Simulation summary

Within PBEsol, ZnSi [No. 11] (remark: doubtful) is found to have an average vF of 7.763 10⁵ m/s.
Rh2Co3Ni [No. 12] was studied in PBEsol+SOC, where its total magnetic moment per atom equals 1.12 μB per atom.
Ca2LaY [No. 99] was studied in r2SCAN+D3(BJ), where its E_form equals 0.05 eV atom⁻¹.
CdGa2Te4 [P-42m] was studied in PBEsol (remark: without LO-TO splitting), where its highest optical phonon frequency at Γ equals 221 1/cm. When CdGa2Te4 (I-4) is measured, the highest zone-centre phonon is 234 cm⁻¹ (Raman scattering).
Ag5Al [No. 189] was studied in r2SCAN+SOC, where its E_form equals -0.03 eV atom⁻¹.
Within vdW-DF-cx, Sc6WO12 [R-3] (on the lattice of Ti6WO12) is found to have a calculated band-gap energy of 3.21 eV.
Li2BaBiP [No. 107] was studied in r²SCAN, where its atomic volume equals 24.4 Å³/atom.
Within r²SCAN, wurtzite AlN is found to have a lowest optical-branch frequency at the BZ center (negative for an imaginary mode) of 249.6 1/cm, a ⟨ε∞⟩ of 4.201, a n_avg (long-wavelength limit, mean over directions) of 2.050 and a refractive index difference ne − no of 0.047. In experiments on it, the electronic permittivity is 4.6 and the refractive index is 2.15 (at 413.3 nm).
InO [I4/mmm] was studied in rVV10, where its atomic volume equals 19.1 Å³/atom.
GeSnS3Te [No. 156] was studied in r2SCAN+rVV10, where its N(E) within ~0.2 eV of EF equals 0.270 states/eV per atom.
Within PBEsol, HfZr2VN4 [No. 187] is found to have a bulk modulus B of 275 GPa.
MoAl2 [No. 65] (lattice fixed to that of TaAl2) was studied in optB86b-vdW, where its calculated band-gap energy equals 0.00 eV. As measured, unstrained MoAl2 (phase not stated) has a band gap of 0 eV (metallic, no gap).